Computed values

HfPtSe$_3$Te in P3m1, trigonal, under biaxial strain of +1.5% in the (0001) plane, other dimensions fixed
functional: mTASK
calculated lowest direct band-gap energy E$_{dir}$: 1.214 eV

orthorhombic ZnSiN$_2$, ε$_{biax}$ = -0.5% in the (001) plane
functional: HISS
calculated lowest direct band-gap energy E$_{dir}$: 6.128 eV

KAlC$_2$O$_6$ in R$\bar{3}$, rhombohedral
functional: GGA-PBEsol
calculated lowest direct band-gap energy E$_{dir}$: 5.134 eV

Cd$_2$Sc$_3$InO$_8$ (cadmium scandium indium oxide) in R$\bar{3}$m, rhombohedral, under biaxial strain of -3.6% in the (0001) plane, other dimensions fixed
functional: revM11
calculated lowest direct band-gap energy E$_{dir}$: 10.08 eV

InGa$_3$N$_4$ (indium gallium nitride) in Pmm2, orthorhombic, external pressure of 8 GPa
functional: HSE
calculated lowest direct band-gap energy E$_{dir}$: 2.284 eV
measured: InGa3N4 (alloy, P63mc): band gap 2.55 eV (film, 105 nm, 295 K, optical transmission)

Sr$_5$Te$_3$SSe in Cm, monoclinic
functional: HSE
calculated lowest direct band-gap energy E$_{dir}$: 2.938 eV

CsKRb$_2$Li$_4$Te$_4$ in I4mm, tetragonal, ε$_{biax}$ = +1.5% in the (001) plane
functional: mBJ
calculated lowest direct band-gap energy E$_{dir}$: 3.715 eV

Al$_8$P$_4$As$_3$Sb in P3m1, trigonal, -2.25% uniaxial deformation along [11$\bar{2}$0], cell otherwise fixed
functional: DFT-LDA
remark: doubtful: the gap is so narrow that the bands may be crossed or inverted
calculated lowest direct band-gap energy E$_{dir}$: 0.386 eV

H$_2$SO$_4$ in C2/c, monoclinic, external pressure of 1.5 GPa
functional: HSE06+D3(BJ)
calculated lowest direct band-gap energy E$_{dir}$: 9.000 eV

LiScC in F-43m
functional: GGA-PBEsol
calculated lowest direct band-gap energy E$_{dir}$: 0.925 eV

SnSiO$_4$ in Cmmm, orthorhombic, +2% uniaxial deformation along [001], cell otherwise fixed
functional: RS-DDH
calculated lowest direct band-gap energy E$_{dir}$: 4.465 eV

SnSi$_2$ (tin silicide) in I4$_1$/amd, tetragonal
functional: r2SCANh
calculated lowest direct band-gap energy E$_{dir}$: 0.685 eV

Sn$_2$GeSiO$_8$ in C2/m, monoclinic
functional: r2SCAN+rVV10
calculated lowest direct band-gap energy E$_{dir}$: 2.317 eV

Na$_2$PbCl$_6$ (sodium lead chloride) in P$\bar{3}$m1, trigonal
functional: HISS+SOC
calculated lowest direct band-gap energy E$_{dir}$: 3.490 eV

Al$_3$GaS$_4$Se$_2$ in Cm, monoclinic, with the lattice vectors of Al$_3$InS$_4$Se$_2$
functional: HSE
calculated lowest direct band-gap energy E$_{dir}$: 3.197 eV

La$_2$O$_3$ (lanthanum oxide) in P$\bar{3}$m1, trigonal, external pressure of 8 GPa
functional: GGA-PBEsol
calculated lowest direct band-gap energy E$_{dir}$: 3.841 eV
measured: La2O3 (C-form, Ia-3): optical gap 5.6 eV (film, onset of strong absorption, UV absorption edge)

cubic Li$_3$Sb, shear strain of +2.4% between the [110] and [001] directions
functional: GGA-PBEsol
calculated lowest direct band-gap energy E$_{dir}$: 2.313 eV
measured: Li3Sb (Fm-3m): smallest direct gap 3.1 eV (film, optical)

Al$_6$PAs$_5$ in C222, orthorhombic
functional: r2SCAN+D4
calculated lowest direct band-gap energy E$_{dir}$: 1.796 eV

Ga$_3$AlN$_4$ (gallium aluminum nitride) in R3m, rhombohedral, under uniaxial strain of +1.6% in the [11$\bar{2}$0] direction
functional: r2SCAN+rVV10
calculated lowest direct band-gap energy E$_{dir}$: 2.515 eV
measured: Ga3AlN4 (alloy, P63mc): band gap 3.95 eV (film, 106 nm, 300 K, spectroscopic ellipsometry)

Ga$_4$CN$_2$O in I$\bar{4}$2m, tetragonal, with the lattice vectors of Al$_4$CN$_2$O
functional: SOGGA
calculated lowest direct band-gap energy E$_{dir}$: 2.052 eV

Au$_2$AsPO$_8$ in C2, monoclinic, under uniaxial strain of +1.2% in the [010] direction
functional: HSE
calculated lowest direct band-gap energy E$_{dir}$: 3.615 eV

BaSrMgMoO$_6$ in F$\bar{4}$3m, cubic, external pressure of 5 GPa
functional: HSE
calculated lowest direct band-gap energy E$_{dir}$: 3.548 eV

B2PAs in P-4m2, -0.75% biaxial strain in the (100) plane
functional: GGA-PBEsol
calculated lowest direct band-gap energy E$_{dir}$: 1.103 eV

RbMgBi in P4/nmm
functional: r²SCAN
calculated lowest direct band-gap energy E$_{dir}$: 0.890 eV